Simulation summary

DFT-PBEsol gives the neutral carbon interstitial (Cᵢ) in lanthanum lead selenide (La₅Pb₃Se) (P6₃/mcm) (periodic cell with 36 atoms) a D(E) averaged from about 0.4 eV below to about 0.4 eV above EF of 0.699 states/eV per atom.

DFT-HSE06 gives zinc replacing silicon (ZnSi) in AlB2-type Si₂Y (sublattice concentration 1/16) a D(E) averaged from about 0.4 eV below to about 0.4 eV above EF of 0.406 states/eV per atom.

OFR2 gives awaruite (FeNi₃) a D(E) averaged from about 0.4 eV below to about 0.4 eV above EF of 0.764 states/eV per atom, a spin polarization near the Fermi level of -61.79 % and a largest atomic spin magnetic moment of 2.978 μ_B. When it is measured, the ordered moment is 2.75 μB (for Fe, neutron diffraction).

optB88-vdW predicts that normal spinel Al₂NiO₄ has a D(E) averaged from about 0.4 eV below to about 0.4 eV above EF of 0.436 states/eV per atom, a spin polarization near the Fermi level of -99.95 % and a largest atomic spin magnetic moment of 1.560 μ_B.